First-principles data

HSE06 gives TaCoIrAl (Pmmm) (in the TaRuIrAl lattice) (remark: doubtful; without LO-TO splitting) a highest zone-center phonon of 316 cm⁻¹.
rVV10 predicts that S (Cmcm) (at 2 GPa) (remark: without LO-TO splitting) has a highest zone-center phonon of 704 cm⁻¹. Experimentally, S (orthorhombic S8, Fddd) at ambient pressure has a highest zone-centre phonon of 470 cm⁻¹ (powder, Raman).
PBEsol predicts that Rb4HClBr2 (P2/m) (-1% axial strain in the [001] direction) has a volume of 35.6 Å³ per atom.
HSE06 predicts that TiZrGe (I4/mmm) has a density of states within about 0.2 eV of the Fermi level of 0.515 states/eV per atom.
GW (G0W0@HSE06) gives KIrS2 (R3m) (+1.5% axial strain in the [0001] direction) a calculated band gap of 2.47 eV.
PBEsol predicts that Lu2OSeF2 (R-3m) has an elastic Debye temperature of 344.2 K.
r2SCAN gives RhCu2Al (P4mm) a resistivity times mean free path, ρλ (in the basal plane) of 10.64 10⁻¹⁶ Ω m² and a resistivity times mean free path, ρλ (along c) of 21.25 10⁻¹⁶ Ω m².
DD-r2SCANH gives Ba2SF2 (P-3m1) (in the Sr2SF2 lattice) a calculated smallest direct gap of 5.615 eV.
r2SCAN gives Mo2AuC (P63/mmc) a formation energy of 0.01 eV per atom.
PBEsol predicts that CaZn2SeO6 (R3) (remark: without LO-TO splitting) has a highest zone-center phonon of 698 cm⁻¹.
SevenNet-0 (machine-learned potential) predicts that ordered K2Si0.5Ge0.5P2 (I222) has a shear modulus (Hill average) of 11.40 GPa, a Young's modulus (Hill average) of 29.57 GPa, a Poisson's ratio (Hill average) of 0.297, a longitudinal speed of sound in a polycrystal of 4.176 km/s, a transverse speed of sound in a polycrystal of 2.245 km/s and an elastic Debye temperature of 245.8 K.
r2SCAN predicts that La3ZnIn2 (P4/mmm) has a density of states within about 0.4 eV of the Fermi level of 0.764 states/eV per atom.
optB88-vdW gives zirconium monotelluride (ZrTe) (P4/nmm) (ε_biax = +2.4% in the (001) plane) an energy relative to the unstrained cell of 17.12 meV/atom and a mean in-plane stress, positive in tension of 4.195 GPa.
r2SCAN gives Cd2Zn4S5Se (R3m) a calculated band gap of 1.79 eV.
MACE-MPA-0 (machine-learned potential) predicts that Cs2KOI (P4/mmm) (remark: doubtful: the cell and its end members may not have kept one structure) has an energy of mixing from K3OI and Cs3OI in the Pm-3m structure of 13.30 meV/atom.
PET-OMat-S (machine-learned potential) gives Ru2AgGa4 (I4/mmm) an elastic constant C44 of 57.41 GPa and a Poisson's ratio (Hill average) of 0.358.